Calculated properties

[MACE-MPA-0+D3(BJ) (machine-learned potential)] GeSiC2 in P-6m2, +2.25% shear strain between [11-20] and [0001] (remark: doubtful: it relaxed to a cell whose proportions differ from the given one's by over 8%): strain energy per atom = -0.049 meV atom⁻¹, shear stress τ = -0.032 GPa
[PBEsol] HfSiC2 in P3m1: softest optical mode frequency at q = 0 (negative if unstable) = 160.9 1/cm, mean clamped-ion dielectric constant = 11.98, average lattice thermal conductivity at room temperature = 41.64 W/m-K, κL (⊥ c, 300 K) = 48.98 W/m-K, lattice thermal conductivity parallel to c (300 K) = 26.95 W/m-K, isotopically pure lattice thermal conductivity κ_pure at room temperature, averaged over x, y and z = 42.73 W/m-K
[PBEsol on HSE06 bands+SOC] zinc-blende gallium(III) antimonide: electron mobility (directional average, 300 K) = 34230 cm² V⁻¹ s⁻¹, electron mobility along the stress direction at room temperature = 34230 cm² V⁻¹ s⁻¹, average electron mobility perpendicular to the stress at room temperature = 34230 cm² V⁻¹ s⁻¹, orientation-averaged mobility of holes at room temperature = 936.1 cm² V⁻¹ s⁻¹, hole mobility parallel to the applied stress at room temperature = 936.1 cm² V⁻¹ s⁻¹, mean hole mobility transverse to the applied stress at room temperature = 936.1 cm² V⁻¹ s⁻¹; vs lab value: electron mobility 4000 cm²/(V s) (ZnS type), hole mobility 880 cm²/(V s) (zincblende, 1e+17 carriers per cm³, 300 K)
[PBEsol] lithium iodide (LiI) in P63mc: modulus of rigidity (Hill average) = 4.53 GPa, VRH Young's modulus = 12.43 GPa, c11 = 22.27 GPa, c12 = 13.63 GPa, c13 = 12.38 GPa; vs lab value: LiI (NaCl structure, Fm-3m): shear modulus 10.89 GPa (polycrystal, 298 K, Voigt-Reuss-Hill average of single-crystal constants, from single-crystal elastic constants), Young's modulus 27.45 GPa (polycrystal, 298 K, Voigt-Reuss-Hill average of single-crystal constants, from single-crystal elastic constants)
[PBEsol] ordered In0.5Ga0.5N in R-3m, (0001) in-plane biaxial strain of -1%: volume per atom = 10.8 Å³/atom
[PBE] zinc-blende gallium monoarsenide in F-43m, (111) in-plane biaxial strain of +3%: volume per atom = 24.9 Å³/atom; vs lab value: unstrained GaAs (F-43m): volume 22.59 Å³/atom (diffraction)
[PBEsol] magnesium germanium nitride (MgGeN2) in P3m1, (0001) in-plane biaxial strain of -3%: incompressibility = 167 GPa
[PBEsol] LaZn in Pm-3m: theoretical density = 6.758 g cm⁻³, mean distance to the closest neighbouring atom = 3.195 Å, unit-cell parameter a = 3.689 Å, average distance from the La site to its 8 nearest neighbors = 3.195 Å; vs lab value: a = 3.758 Å (cubic)
[PBEsol] ordered Mg0.5Zn0.5Se in P3m1: incompressibility = 55 GPa
[PET-OMAD-S (machine-learned potential)] Heusler ZrNi2In in Fm-3m: polycrystalline longitudinal sound velocity = 4.941 km/s, aggregate shear-wave velocity VS = 2.482 km/s, Debye temperature (elastic) = 335.1 K
[PET-OMAD-S (machine-learned potential)] GaAl2PSb2 in Cm: modulus of rigidity (Hill average) = 31.33 GPa, VRH Young's modulus = 79.78 GPa, polycrystalline Poisson's ratio ν (Hill average) = 0.273, empirical-model Hv = 4.731 GPa, polycrystalline longitudinal sound velocity = 4.834 km/s, aggregate shear-wave velocity VS = 2.700 km/s
[WC] NiCu2Al in F-43m: volume per atom = 11.6 Å³/atom
[PBE+D4] hcp elemental potassium in P63/mmc (remark: doubtful: the cell may not be fully relaxed): basal-plane ρλ = 22.03 10⁻¹⁶ Ω m², bulk resistivity × MFP, c direction = 22.10 10⁻¹⁶ Ω m², structural energy difference ΔE relative to the bcc phase = -6.60 meV atom⁻¹
[PBE+D3(BJ)] β-elemental tin, (001) in-plane biaxial strain of +2.4%: basal-plane ρλ = 7.693 10⁻¹⁶ Ω m², bulk resistivity × MFP, c direction = 9.126 10⁻¹⁶ Ω m², direction-averaged in-plane stress σip (positive for tension) = 1.806 GPa
[PBEsol+D3(BJ)] B1 zinc monoxide: calculated Eg = 0.97 eV; vs lab value: ZnO (P63mc): band gap 3.37 eV (300 K)
[PBE] 3R-calcium disilicide, uniaxial [1-100] strain of +2.4%, laterally clamped: average DOS within approximately ±0.2 eV of the Fermi level = 0.235 states/eV per atom, mean carrier speed at the Fermi energy = 4.124 10⁵ m/s, intraband plasma frequency ωp (isotropic average) = 2.484 eV, ρ × λ (directional average) = 39.12 10⁻¹⁶ Ω m²